Compound & Symmetry & Case & observed & Method & Ionization energy [eV] \\
\hline
wurtzite cadmium selenide & - & (10$\bar{1}$0) facet, 11.4 Å film & CdSe (P63mc): ionisation energy = 6.62 eV (photoemission) & PBE & 5.71 \\
ZrPtGe & No. 216 & (110) facet, 8.7 Å film & - & WC & 3.63 \\